C18H10O3NSF5 (P21)
functional: G0W0 with the Bethe-Salpeter equation (from r²SCAN)
calculated optical band gap (G0W0-BSE): 4.42 eV
lowest zero-momentum exciton energy EX (G0W0/BSE): 4.47 eV
calculated exciton binding energy included in the optical gap: 1.36 eV
Eb (lowest singlet exciton, G0W0 QP levels): 1.36 eV

Ba3Sr4O7 (Immm)
functional: G0W0 with the Bethe-Salpeter equation (from r²SCAN)
calculated optical band gap (G0W0-BSE): 3.98 eV
lowest zero-momentum exciton energy EX (G0W0/BSE): 4.00 eV
calculated exciton binding energy included in the optical gap: 0.51 eV

TiSn2O6 (P42/mnm)
functional: G0W0 with the Bethe-Salpeter equation (from r²SCAN)
calculated optical band gap (G0W0-BSE): 3.44 eV
lowest zero-momentum exciton energy EX (G0W0/BSE): 3.44 eV
calculated exciton binding energy included in the optical gap: 0.50 eV

Rb7NbAs4 (Pmn21)
functional: G0W0 with the Bethe-Salpeter equation (from r²SCAN)
remark: estimated for the indirect exciton, with the direct one at 1.61 eV
calculated optical band gap (G0W0-BSE): 1.52 eV
expt.: band gap = 1.8 eV

La3InO6 (Cmc21)
functional: G0W0 with the Bethe-Salpeter equation (from r²SCAN)
remark: estimated for the indirect exciton, with the direct one at 4.44 eV
calculated optical band gap (G0W0-BSE): 4.36 eV

alumotantite (aluminum tantalate)
functional: G0W0 with the Bethe-Salpeter equation (from r²SCAN)
remark: estimated for the indirect exciton, with the direct one at 5.10 eV
calculated optical band gap (G0W0-BSE): 4.96 eV

NaBa2Al2H11 (I4/mmm)
functional: G0W0 with the Bethe-Salpeter equation (from r²SCAN)
calculated optical band gap (G0W0-BSE): 4.36 eV
lowest zero-momentum exciton energy EX (G0W0/BSE): 4.36 eV
calculated exciton binding energy included in the optical gap: 0.47 eV

kyanite (Al2SiO5) (P-1)
functional: G0W0 with the Bethe-Salpeter equation (from r²SCAN)
remark: estimated for the indirect exciton, with the direct one at 8.81 eV
calculated optical band gap (G0W0-BSE): 8.68 eV
expt.: band gap = 9.4 eV (kyanite, 300 K, normal-incidence specular reflectance)